{"compound": "cubic AtBa2NaO6", "space_group": "Fm-3m", "system": "under uniaxial strain of -3.6% in the [001] direction", "method": "PET-MAD-S 1.6 (machine-learned potential)", "energy relative to the unstrained structure [meV atom⁻¹]": 10.20, "σ_uniaxial (tensile > 0) [GPa]": -6.345}
{"compound": "hexagonal Cl2HY", "space_group": "P6_3/mmc", "system": "ε = +1% along [1-100], all other strain components zero", "method": "HSE06+D3(BJ)", "theoretical E_g [eV]": 5.3}
{"compound": "monoclinic Rb2Sn2SrTe4", "space_group": "C2/m", "method": "DFT (r2SCAN)", "enthalpy of formation [eV atom⁻¹]": -1.0}
{"compound": "Rb2O8IBr", "space_group": "I-4m2", "method": "TPSS", "theoretical E_g [eV]": 2.8}
{"compound": "monoclinic Bi4O9Sc2", "space_group": "C2/m", "method": "MACE-MPA-0 (machine-learned potential)", "enthalpy of formation [eV atom⁻¹]": -2.0}
{"compound": "tetragonal BaCu2O2", "space_group": "I4_1/amd", "system": "under uniaxial strain of +1% in the [001] direction", "method": "hybrid DFT (HSE06)", "mean strain normal to the load axis [%]": -0.410}
{"compound": "orthorhombic ordered GaSb0.5As0.5", "space_group": "Pmn2_1", "method": "DFT-PBEsol", "remark": "doubtful: a label or description may not fit the structure that was computed", "relative energy vs. Cmmm ordering [meV atom⁻¹]": 10.69}
{"compound": "monoclinic BeMg2Se4Sn", "space_group": "C2/m", "method": "GW (G0W0@r2SCAN)", "theoretical E_g [eV]": 0.8}
{"compound": "Be2Zn5S4Se3", "space_group": "R3m", "method": "DFT-PBEsol", "electron effective mass m* [m₀]": 0.18}
{"compound": "hexagonal Bi5InTa3", "space_group": "P6/mmm", "system": "-1% equibiaxial strain in (10-10)", "method": "MGGAC", "density of states within about 0.2 eV of the Fermi energy [states/eV per atom]": 0.522}
{"compound": "orthorhombic CaO3Zn2", "space_group": "Immm", "system": "P = 5 GPa", "method": "hybrid DFT (HSE06)", "distance from O to its farthest first-shell neighbor [Å]": 2.098, "volume change [%]": -3.492}
{"compound": "cubic N8Si5Zr", "space_group": "F-43m", "method": "SevenNet-0+D3(BJ) (machine-learned potential)", "arithmetic mean of the Voigt and Reuss shear moduli [GPa]": 87.85, "Hill-averaged Young's modulus [GPa]": 240.6, "single-crystal elastic constant C11 [GPa]": 384.9, "single-crystal elastic constant C12 [GPa]": 268.8, "single-crystal elastic constant C44 [GPa]": 116.0, "Hill-averaged Poisson ratio": 0.370}
{"compound": "hexagonal CGe3Ti5", "space_group": "P6_3/mcm", "method": "MACE-MPA-0 (machine-learned potential)", "single-crystal elastic constant C44 [GPa]": 94.94, "Hill-averaged Poisson ratio": 0.258, "longitudinal sound velocity v_l (polycrystalline) [km s⁻¹]": 6.830, "polycrystalline transverse sound velocity [km s⁻¹]": 3.899, "Debye temperature from elastic constants [K]": 529.5}
{"compound": "Ta2NbC3", "space_group": "I4/mmm", "method": "AM05", "remark": "doubtful: it includes the strain energy of another functional's geometry", "relative energy vs. Cmcm ordering [meV atom⁻¹]": -1.383}
{"compound": "tetragonal HfNNb2", "space_group": "P4/nmm", "method": "HSE12s+SOC", "mean atomic volume [A^3/atom]": 15}
{"compound": "CsLaCdTe3", "space_group": "Cmcm", "system": "-0.75% uniaxial strain along [100]", "method": "PET-OMat-S (machine-learned potential)", "mean atomic volume [A^3/atom]": 42, "expt.": "unstrained CsLaCdTe3 (Cmcm): volume = 39.28 Å³/atom (293 K, diffraction)"}